DFT results

compound & symmetry & system & functional & remark & computed E$_{g}$ [eV] & measured \\
\hline
VCd3 & Pm-3m & - & PBEsol+SOC & not the ground state & 0.0 & - \\
Cu$_{6}$Pb & R$\bar{3}$m, No. 166 & - & HSE & - & 0.0 & - \\
LaCoZn$_{3}$ & Pm$\bar{3}$m, No. 221 & under an applied pressure of 5 GPa & optB88-vdW+SOC & - & 0.0 & - \\
ZrTi3N4 & Cmmm & - & HSE & - & 0.0 & - \\
ZnPt4Ni2Pd2 & Imm2 & on the lattice of MgPt4Ni2Pd2 & r²SCAN & - & 0.0 & - \\
Y$_{2}$TiMoCSi$_{2}$ & Cm, No. 8 & - & HSE & - & 0.0 & - \\
HfMoSe4 & Cm & - & HSE06+D3(BJ) & - & 0.0 & - \\
Co$_{4}$STe$_{3}$ & P4mm, No. 99 & - & PBEsol+DMFT & - & 0.0 & - \\
Cs$_{2}$CeBr$_{6}$ & P$\bar{3}$m1, No. 164 & - & HSE & - & 2.7 & - \\
Ta2ReS4Se2 & P3m1 & - & HSE06+D3(BJ) & - & 0.0 & - \\
LaRu$_{12}$B$_{6}$ & R$\bar{3}$m, No. 166 & - & HSE & - & 0.0 & - \\
ScMnCl$_{5}$ & C2/c, No. 15 & - & HISS & - & 5.4 & - \\
LiZn$_{2}$ScO$_{4}$ & I$\bar{4}$2m, No. 121 & - & GW (G0W0@HSE06) & - & 5.1 & - \\
CdIn2O4 & R3m & on the lattice of CdGa2O4 & GGA-PBEsol & - & 0.9 & - \\
D019 Ni$_{3}$Sn & - & uniaxial strain ∥ [0001]: -1% & GGA-PBEsol & - & 0.0 & unstrained Ni3Sn (P63/mmc): band gap = 0 eV (metallic, no gap) \\
Zn$_{8}$Se$_{5}$STe$_{2}$ & F222, No. 22 & - & HSE & - & 0.0 & - \\